Within GGA-PBEsol, Li$_{2}$PtIn (space group No. 216) is found to have a density of 8.627 g/cm3, a nearest-neighbor distance averaged over all atoms of 2.725 Å, a unit-cell parameter a of 6.294 Å and a mean In-site bond distance (CN = 8) of 2.725 Å. Na$_{2}$BrF (space group No. 123) was studied in GGA-PBEsol, where its density equals 2.925 g/cm3, its nearest-neighbor distance averaged over all atoms equals 2.720 Å, its average distance d$_{avg}$ from F to the 6 nearest atoms equals 2.740 Å and its average distance d$_{avg}$ from Br to the 6 nearest atoms equals 2.740 Å. Within r²SCAN, ScAgS$_{2}$ (space group No. 156) is found to have a density of 4.309 g/cm3, a nearest-neighbor distance averaged over all atoms of 2.510 Å, a unit-cell parameter a of 3.783 Å, a c-axis lattice parameter of 6.744 Å and a mean Ag-site bond distance (CN = 4) of 2.598 Å. BaMg$_{2}$Sb$_{2}$ (space group No. 164) was studied in GGA-PBEsol, where its density equals 4.507 g/cm3, its nearest-neighbor distance averaged over all atoms equals 3.008 Å, its unit-cell parameter a equals 4.762 Å, its c-axis lattice parameter equals 8.058 Å and its mean Sb-site bond distance (CN = 4) equals 2.893 Å. Measurements on it find a density of 4.47 g/cm³ (Al2CaSi2 type, X-ray density) and a = 4.768, c = 8.129 Å (polycrystal, powder X-ray diffraction). Within GGA-PBEsol, B2 YZn (space group Pm-3m) (+1.5% uniaxial strain along [001]) is found to have a density of 5.846 g/cm3, a nearest-neighbor distance averaged over all atoms of 3.054 Å, a distance from yttrium to the closest atom in its first coordination shell of 3.054 Å, a longest Y–X distance (X = first-shell neighbor) of 3.054 Å and an average lateral strain of -0.564 %. Within GGA-PBEsol, NiAs-type NiTe (space group P63/mmc) is found to have a density of 8.743 g/cm3, a nearest-neighbor distance averaged over all atoms of 2.610 Å, a unit-cell parameter a of 3.974 Å, a c-axis lattice parameter of 5.173 Å and a mean Ni-site bond distance (CN = 6) of 2.618 Å. As measured, it has a density of 8.37 g/cm³ (NiAs type, powder, X-ray density) and a = 3.957, c = 5.354 Å (NiAs type). Within r²SCAN, La$_{3}$ScN (space group No. 221) is found to have a density of 5.685 g/cm3, a nearest-neighbor distance averaged over all atoms of 2.804 Å, a unit-cell parameter a of 5.179 Å and a mean Sc-site bond distance (CN = 12) of 3.662 Å. Within GGA-PBEsol, α-CsHF$_{2}$ is found to have a density of 3.975 g/cm3, a nearest-neighbor distance averaged over all atoms of 1.627 Å, a unit-cell parameter a of 6.111 Å, a c-axis lattice parameter of 7.692 Å and a mean Cs-site bond distance (CN = 8) of 3.065 Å. In the lab, it shows a density of 3.86 g/cm³ and a = 6.14, c = 7.84 Å (α, 313 K). Within GGA-PBEsol, HfNbN (space group P3m1) is found to have a density of 11.11 g/cm3, a nearest-neighbor distance averaged over all atoms of 2.198 Å, a unit-cell parameter a of 3.143 Å, a c-axis lattice parameter of 4.986 Å and a mean Nb-site bond distance (CN = 3) of 2.191 Å. Within GGA-PBEsol, TiMoC (space group No. 119) is found to have a density of 6.827 g/cm3, a nearest-neighbor distance averaged over all atoms of 2.032 Å, a unit-cell parameter a of 4.226 Å, a c-axis lattice parameter of 8.488 Å and a mean Ti-site bond distance (CN = 3) of 2.101 Å. Within GGA-PBEsol, CuAu-type LiBi is found to have a density of 7.767 g/cm3, a nearest-neighbor distance averaged over all atoms of 3.151 Å, a unit-cell parameter a of 3.304 Å, a c-axis lattice parameter of 4.228 Å and a mean Li-site bond distance (CN = 12) of 3.202 Å. Experimentally, it has a density of 7.43 g/cm³ (tetragonal, X-ray) and a = 3.364, c = 4.246 Å (room-temperature powder X-ray diffraction). NaTl-type LiZn was studied in GGA-PBEsol, where its density equals 4.318 g/cm3, its nearest-neighbor distance averaged over all atoms equals 2.624 Å, its unit-cell parameter a equals 6.059 Å and its mean Zn-site bond distance (CN = 8) equals 2.624 Å. When LiZn (Fd-3m) is measured, a = 6.209 Å. LiMg$_{7}$ (space group No. 187) was studied in GGA-PBEsol, where its density equals 1.671 g/cm3, its nearest-neighbor distance averaged over all atoms equals 3.112 Å, its average distance d$_{avg}$ from Mg to the 12 nearest atoms equals 3.146 Å and its average distance d$_{avg}$ from Li to the 12 nearest atoms equals 3.138 Å. Within GGA-PBEsol, TaMoC$_{2}$ (space group No. 187) is found to have a density of 11.67 g/cm3, a nearest-neighbor distance averaged over all atoms of 2.199 Å, a unit-cell parameter a of 2.951 Å, a c-axis lattice parameter of 5.677 Å and a mean Mo-site bond distance (CN = 6) of 2.181 Å. Within GGA-PBEsol, TiNbAl$_{2}$ (space group No. 139) is found to have a density of 5.047 g/cm3, a nearest-neighbor distance averaged over all atoms of 2.792 Å, a unit-cell parameter a of 3.949 Å, a c-axis lattice parameter of 8.217 Å and a mean Nb-site bond distance (CN = 12) of 2.830 Å. Within GGA-PBEsol, Ti$_{2}$CAl MAX phase is found to have a density of 4.107 g/cm3, a nearest-neighbor distance averaged over all atoms of 2.285 Å, a unit-cell parameter a of 3.038 Å, a c-axis lattice parameter of 13.64 Å and a mean Al-site bond distance (CN = 12) of 2.954 Å. As measured, it has a density of 4.1 g/cm³ (211 MAX phase) and a = 3.06, c = 13.62 Å (H phase, Cr2AlC type). Within GGA-PBEsol, NiAs-type MgS is found to have a density of 2.676 g/cm3, a nearest-neighbor distance averaged over all atoms of 2.596 Å, a unit-cell parameter a of 3.630 Å, a c-axis lattice parameter of 6.130 Å and a mean Mg-site bond distance (CN = 8) of 2.713 Å. Experimentally, MgS (Fm-3m) has a density of 2.68 g/cm³ (pycnometry). Within GGA-PBEsol, CsCl-type LiAg (space group Pm-3m) is found to have a density of 6.340 g/cm3, a nearest-neighbor distance averaged over all atoms of 2.693 Å, a unit-cell parameter a of 3.110 Å and a mean Ag-site bond distance (CN = 8) of 2.693 Å. Measurements on LiAg (Pm-3m) find a density of 5.99 g/cm³ (CsCl type) and a = 3.17 Å (β, cP2). HfSnO$_{4}$ (space group No. 109) was studied in GGA-PBEsol, where its density equals 8.115 g/cm3, its nearest-neighbor distance averaged over all atoms equals 2.068 Å, its unit-cell parameter a equals 6.780 Å, its c-axis lattice parameter equals 6.432 Å, its average distance d$_{avg}$ from Sn to the 6 nearest atoms equals 2.079 Å and its average distance d$_{avg}$ from Hf to the 6 nearest atoms equals 2.076 Å. NaBiS$_{2}$ (space group No. 166) was studied in GGA-PBEsol, where its density equals 5.238 g/cm3, its nearest-neighbor distance averaged over all atoms equals 2.842 Å, its unit-cell parameter a equals 4.015 Å, its c-axis lattice parameter equals 20.17 Å and its mean Na-site bond distance (CN = 6) equals 2.907 Å. L21 ScCu$_{2}$Al was studied in GGA-PBEsol, where its density equals 5.729 g/cm3, its nearest-neighbor distance averaged over all atoms equals 2.656 Å, its unit-cell parameter a equals 6.133 Å and its mean Al-site bond distance (CN = 8) equals 2.656 Å. Measurements on ScCu2Al (Fm-3m) find a = 6.199 Å. Within GGA-PBEsol, Sr$_{2}$SO (space group No. 123) is found to have a density of 4.135 g/cm3, a nearest-neighbor distance averaged over all atoms of 2.818 Å, an average distance d$_{avg}$ from O to the 6 nearest atoms of 2.820 Å and an average distance d$_{avg}$ from S to the 6 nearest atoms of 2.820 Å. TiTa$_{2}$NbGe$_{4}$ (space group No. 119) was studied in r²SCAN, where its density equals 9.268 g/cm3, its nearest-neighbor distance averaged over all atoms equals 2.597 Å, its unit-cell parameter a equals 5.218 Å, its c-axis lattice parameter equals 10.44 Å and its mean Ge-site bond distance (CN = 6) equals 2.609 Å. Within GGA-PBEsol, defect chalcopyrite ZnGa$_{2}$S$_{4}$ (space group No. 82) is found to have a density of 3.880 g/cm3, a nearest-neighbor distance averaged over all atoms of 2.290 Å, a unit-cell parameter a of 5.255 Å, a c-axis lattice parameter of 10.32 Å and a mean Zn-site bond distance (CN = 4) of 2.327 Å. Experimentally, it has a density of 3.8 g/cm³ (defect chalcopyrite, structure uncertain) and a = 5.274, c = 10.44 Å (thiogallate).